{"formula": "KCO2H", "sg": "Cmcm, No. 63", "case": "biaxial ε_∥ = -2%, (100) plane", "xc": "DFT (PBEsol)", "average volume per atom [Å^3/atom]": 13}
{"formula": "AgLiWO4", "sg": "C2", "case": "C2 order", "xc": "PET-OMAD-S (machine-learned potential)", "average volume per atom [Å^3/atom]": 14}
{"formula": "CoNi3Cu2", "sg": "P-3m1, No. 164", "xc": "r²SCAN+rVV10", "average volume per atom [Å^3/atom]": 11}
{"formula": "Be2BO3H", "sg": "R-3c, No. 167", "case": "biaxial ε_∥ = +3%, (0001) plane", "xc": "DFT (r2SCAN)", "average volume per atom [Å^3/atom]": 10}
{"formula": "Cs2AlInC4O12", "sg": "P-1, No. 2", "xc": "DFT (PBEsol)", "average volume per atom [Å^3/atom]": 14}
{"formula": "TiPdPb", "sg": "F-43m", "xc": "DFT (PBEsol)", "average volume per atom [Å^3/atom]": 20}
{"formula": "Pu3Sn", "sg": "P4mm, No. 99", "xc": "DFT (r2SCAN)", "average volume per atom [Å^3/atom]": 26}
{"formula": "Ge2Te2Se", "sg": "Cmc21, No. 36", "xc": "SevenNet-l3i5 (machine-learned potential)", "remark": "doubtful: it relaxed to a cell whose proportions differ from the given one's by over 8%", "average volume per atom [Å^3/atom]": 27}
{"formula": "W2TiMoS8", "sg": "P3m1, No. 156", "xc": "DFT (LDA)", "average volume per atom [Å^3/atom]": 17}
{"formula": "ZnIn8", "sg": "I4/mmm", "case": "at 2 GPa", "xc": "DFT (r2SCAN)", "average volume per atom [Å^3/atom]": 24}
{"formula": "CoPtAl6", "sg": "P-6m2, No. 187", "xc": "DFT (PBEsol)", "average volume per atom [Å^3/atom]": 15}
{"formula": "YAgGa", "sg": "C2/m, No. 12", "xc": "BEEF-vdW", "average volume per atom [Å^3/atom]": 22}
{"formula": "Ni2B", "sg": "I4/mcm, No. 140", "expt.": "volume = 8.82 Å³/atom (diffraction)", "xc": "DFT (PBEsol)", "average volume per atom [Å^3/atom]": 8}
{"formula": "Ta5Pd", "sg": "C2/m, No. 12", "xc": "hybrid DFT (HSE06)", "average volume per atom [Å^3/atom]": 18}
{"formula": "ZrCuSiP", "sg": "P4/nmm, No. 129", "xc": "GAM", "average volume per atom [Å^3/atom]": 14}
{"formula": "C26H10F4S4", "sg": "P21/c, No. 14", "case": "under 1 GPa pressure", "expt.": "C26H10F4S4 (P21/c) at ambient pressure: volume = 11.46 Å³/atom (113 K, diffraction)", "xc": "r²SCAN+D3(BJ)", "average volume per atom [Å^3/atom]": 11}
{"formula": "Fe6PtPd", "sg": "Fm-3m", "xc": "MS2", "average volume per atom [Å^3/atom]": 13}
{"formula": "Sr2UCoO6", "sg": "Fm-3m, No. 225", "xc": "DFT (PBEsol)", "average volume per atom [Å^3/atom]": 13}
{"formula": "Rb2SrCdSb2", "sg": "P-4m2, No. 115", "xc": "vdW-DF3-opt2", "average volume per atom [Å^3/atom]": 38}
{"formula": "TaVNi12Ga2", "sg": "I4/mmm, No. 139", "xc": "DFT (PBEsol)", "average volume per atom [Å^3/atom]": 11}
{"formula": "TiAl2", "sg": "Cmcm", "expt.": "TiAl2 (Cmmm): volume = 16.09 Å³/atom (diffraction)", "xc": "PET-OMat-S (machine-learned potential)", "average volume per atom [Å^3/atom]": 16}
{"formula": "C3HClTe3", "sg": "P21/c", "xc": "HSE06+D3(BJ)", "average volume per atom [Å^3/atom]": 22}
{"formula": "CTe2", "sg": "Pnma, No. 62", "xc": "HSE06+D3", "average volume per atom [Å^3/atom]": 38}
{"formula": "Ga3Al3P4Sb2", "sg": "P3m1, No. 156", "xc": "DFT (PBEsol)", "average volume per atom [Å^3/atom]": 23}
{"formula": "ZnAl2S2TeSe", "sg": "P1, No. 1", "xc": "SevenNet-l3i5 (machine-learned potential)", "average volume per atom [Å^3/atom]": 25}
{"formula": "ZrMoSi", "sg": "Pnma", "case": "+1% biaxial strain in the (100) plane", "xc": "DFT (PBEsol)", "average volume per atom [Å^3/atom]": 17}
{"formula": "Ni3SbI3", "sg": "Pm, No. 6", "xc": "DFT (r2SCAN)", "average volume per atom [Å^3/atom]": 25}
{"formula": "SrIn", "sg": "P63/mmc, No. 194", "xc": "MS1", "average volume per atom [Å^3/atom]": 42}
{"formula": "BaPbSnBiO6", "sg": "F-43m, No. 216", "xc": "DFT (r2SCAN)", "average volume per atom [Å^3/atom]": 15}
{"formula": "Cu2HgSiS4", "sg": "I-42m, No. 121", "case": "under 8 GPa pressure", "xc": "DFT (PBEsol)", "average volume per atom [Å^3/atom]": 17}
{"formula": "Hg2Zn3Se5", "sg": "R3m, No. 160", "xc": "SevenNet-0 (machine-learned potential)", "average volume per atom [Å^3/atom]": 26}
{"formula": "C2N4O4Te3", "sg": "C2/c", "xc": "HSE06+D3", "average volume per atom [Å^3/atom]": 19}